compound; symmetry; system; theory; remark; result; measured
Si; Ia-3; at 1.5 GPa; PET-MAD-S 1.6 (machine-learned potential); "metallic, and in good metals electrons carry most of the heat; the lattice part leaves out scattering by electrons, so may be too high"; "κl,avg (300 K) 36.12 W m-1 K-1; orientation-averaged phonon thermal conductivity at room temperature for isotopically pure material 37.24 W m-1 K-1"; Si (Ia-3) at ambient pressure: thermal conductivity 20 W/(m K) (polycrystal, 300 K, measured total)
SrNbSbO6; P312, #149; -; PBEsol; -; "κl,avg (300 K) 4.212 W m-1 K-1; κL perpendicular to c at room temperature 4.855 W m-1 K-1; c-axis lattice thermal conductivity at room temperature 2.925 W m-1 K-1; orientation-averaged phonon thermal conductivity at room temperature for isotopically pure material 4.218 W m-1 K-1"; -
BaSrCl4; P4/mmm; -; r2SCAN; -; "κl,avg (300 K) 2.019 W m-1 K-1; κL perpendicular to c at room temperature 2.113 W m-1 K-1; c-axis lattice thermal conductivity at room temperature 1.831 W m-1 K-1; orientation-averaged phonon thermal conductivity at room temperature for isotopically pure material 2.033 W m-1 K-1"; -
zinc-blende CdS; F-43m; -; PBEsol; -; "κl,avg (300 K) 16.06 W m-1 K-1; orientation-averaged phonon thermal conductivity at room temperature for isotopically pure material 16.94 W m-1 K-1"; CdS (P63mc): thermal conductivity 20 W/(m K) (283 K, handbook value)
Zn2TaN3; Cmc2_1, #36; -; PET-MAD-S 1.6+D3(BJ) (machine-learned potential); -; "κl,avg (300 K) 31.16 W m-1 K-1; orientation-averaged phonon thermal conductivity at room temperature for isotopically pure material 33.18 W m-1 K-1"; -
zincblende aluminium phosphide; F-43m, #216; +2% axial strain in the [110] direction; PET-OMAD-S (machine-learned potential); -; "κl,avg (300 K) 85.00 W m-1 K-1; orientation-averaged phonon thermal conductivity at room temperature for isotopically pure material 85.00 W m-1 K-1"; unstrained AlP (zincblende, F-43m): thermal conductivity 0.9 W/(cm K)
Ga6PAs3Sb2; P3m1; -; PET-OMat-S (machine-learned potential); -; "κl,avg (300 K) 12.50 W m-1 K-1; κL perpendicular to c at room temperature 14.22 W m-1 K-1; c-axis lattice thermal conductivity at room temperature 9.072 W m-1 K-1; orientation-averaged phonon thermal conductivity at room temperature for isotopically pure material 12.72 W m-1 K-1"; -
zincblende lanthanum mononitride; -; -; PBEsol; -; "κl,avg (300 K) 36.61 W m-1 K-1; orientation-averaged phonon thermal conductivity at room temperature for isotopically pure material 36.62 W m-1 K-1"; -
Cs2TiF6; P-3m1; -; PET-OMat-S (machine-learned potential); -; "κl,avg (300 K) 0.667 W m-1 K-1; κL perpendicular to c at room temperature 0.729 W m-1 K-1; c-axis lattice thermal conductivity at room temperature 0.543 W m-1 K-1; orientation-averaged phonon thermal conductivity at room temperature for isotopically pure material 0.668 W m-1 K-1"; -
delafossite copper(I) aluminate; R-3m, #166; +1% axial strain in the [0001] direction; PET-OMat-S (machine-learned potential); -; "κl,avg (300 K) 47.65 W m-1 K-1; κL perpendicular to c at room temperature 42.02 W m-1 K-1; c-axis lattice thermal conductivity at room temperature 58.91 W m-1 K-1; orientation-averaged phonon thermal conductivity at room temperature for isotopically pure material 48.23 W m-1 K-1"; unstrained CuAlO2 (delafossite, R-3m): thermal conductivity 3.5 W/(m K) (298 K)
ScTaO4; P21/c; -; r2SCAN; doubtful: two programs disagree under PBEsol; "κl,avg (300 K) 9.551 W m-1 K-1; orientation-averaged phonon thermal conductivity at room temperature for isotopically pure material 9.554 W m-1 K-1"; -
Al4SbAs3; P-43m, #215; -; r2SCAN; -; "κl,avg (300 K) 54.44 W m-1 K-1; orientation-averaged phonon thermal conductivity at room temperature for isotopically pure material 55.44 W m-1 K-1"; -
h-boron nitride; P6_3/mmc, #194; +0.75% axial strain in the [1-100] direction; r²SCAN+rVV10; doubtful; "κl,avg (300 K) 260.4 W m-1 K-1; κL perpendicular to c at room temperature 387.2 W m-1 K-1; c-axis lattice thermal conductivity at room temperature 6.718 W m-1 K-1; orientation-averaged phonon thermal conductivity at room temperature for isotopically pure material 319.7 W m-1 K-1"; "unstrained BN (h-BN, P63/mmc): thermal conductivity 390 W/(m K) (in the basal plane, 298 K); unstrained BN (hexagonal, P63/mmc): thermal conductivity 0.2 W/(cm K), or 20 W/(m K) (ceramic, 293 K, hot-pressed), thermal conductivity 3 W/(m K) (along c, approximate value)"
TiSiC2; P3m1, #156; under 3 GPa; PET-OMAD-S (machine-learned potential); -; "κl,avg (300 K) 77.47 W m-1 K-1; κL perpendicular to c at room temperature 91.94 W m-1 K-1; c-axis lattice thermal conductivity at room temperature 48.53 W m-1 K-1; orientation-averaged phonon thermal conductivity at room temperature for isotopically pure material 82.94 W m-1 K-1"; -
AlAg2InO4; P-3m1, #164; -; r2SCAN; doubtful; "κl,avg (300 K) 15.20 W m-1 K-1; κL perpendicular to c at room temperature 14.33 W m-1 K-1; orientation-averaged phonon thermal conductivity at room temperature for isotopically pure material 15.30 W m-1 K-1"; -
lithium fluorosilicate (Li2SiF6); P-31m, #162; -; r2SCAN; -; "κl,avg (300 K) 4.607 W m-1 K-1; κL perpendicular to c at room temperature 4.062 W m-1 K-1; c-axis lattice thermal conductivity at room temperature 5.698 W m-1 K-1; orientation-averaged phonon thermal conductivity at room temperature for isotopically pure material 4.629 W m-1 K-1"; -
SrCaO2; P4/mmm, #123; 1/1 SL; r2SCAN; -; "κl,avg (300 K) 8.175 W m-1 K-1; κL perpendicular to c at room temperature 8.633 W m-1 K-1; c-axis lattice thermal conductivity at room temperature 7.258 W m-1 K-1; orientation-averaged phonon thermal conductivity at room temperature for isotopically pure material 8.225 W m-1 K-1"; -
Si2S3O; C2, #5; -; r2SCAN; -; "κl,avg (300 K) 14.12 W m-1 K-1; orientation-averaged phonon thermal conductivity at room temperature for isotopically pure material 14.30 W m-1 K-1"; -
zinc telluride (ZnTe); -; +1.5% axial strain in the [111] direction; PET-OMat-S (machine-learned potential); -; "κl,avg (300 K) 12.54 W m-1 K-1; κL perpendicular to c at room temperature 12.54 W m-1 K-1; c-axis lattice thermal conductivity at room temperature 12.53 W m-1 K-1; orientation-averaged phonon thermal conductivity at room temperature for isotopically pure material 12.89 W m-1 K-1"; unstrained ZnTe (F-43m): thermal conductivity 0.18 W/(cm K), or 18 W/(m K) (300 K, lattice part)
Mg4SeTe3; R3m; -; PBEsol; doubtful; "κl,avg (300 K) 6.407 W m-1 K-1; orientation-averaged phonon thermal conductivity at room temperature for isotopically pure material 6.609 W m-1 K-1"; -
CuAu-ordered GaAlN2; P-4m2, #115; under 8 GPa; PET-OMAD-S (machine-learned potential); -; "κl,avg (300 K) 165.8 W m-1 K-1; κL perpendicular to c at room temperature 183.1 W m-1 K-1; c-axis lattice thermal conductivity at room temperature 131.1 W m-1 K-1; orientation-averaged phonon thermal conductivity at room temperature for isotopically pure material 181.6 W m-1 K-1"; -
MgCdTe2; P-4m2, #115; ε_biax = +1.5% in the (001) plane; PET-MAD-S 1.6 (machine-learned potential); -; "κl,avg (300 K) 6.593 W m-1 K-1; κL perpendicular to c at room temperature 6.902 W m-1 K-1; c-axis lattice thermal conductivity at room temperature 5.976 W m-1 K-1; orientation-averaged phonon thermal conductivity at room temperature for isotopically pure material 6.769 W m-1 K-1"; -
wurtzite GaN; P63mc; +6.75% shear strain between [11-20] and [1-100]; PET-OMAD-S+D3(BJ) (machine-learned potential); -; "κl,avg (300 K) 205.1 W m-1 K-1; κL perpendicular to c at room temperature 206.8 W m-1 K-1; c-axis lattice thermal conductivity at room temperature 201.5 W m-1 K-1; orientation-averaged phonon thermal conductivity at room temperature for isotopically pure material 266.6 W m-1 K-1"; "GaN (P63mc): thermal conductivity 2 W/(cm K) (single crystal, 1e+18 carriers per cm³, in the basal plane, 298 K, n-type, laser flash); unstrained GaN (P63mc): thermal conductivity 200 W/(m K) (along c); unstrained GaN (wurtzite, P63mc): thermal conductivity 2.2 W/(cm K) (300 K)"
alpha-germanium monotelluride; -; ε_biax = -2.4% in the (10-10) plane; PET-OMAD-S (machine-learned potential); -; "κl,avg (300 K) 6.446 W m-1 K-1; orientation-averaged phonon thermal conductivity at room temperature for isotopically pure material 6.621 W m-1 K-1"; unstrained GeTe (R3m): thermal conductivity 3 W/(m K) (300 K, lattice part)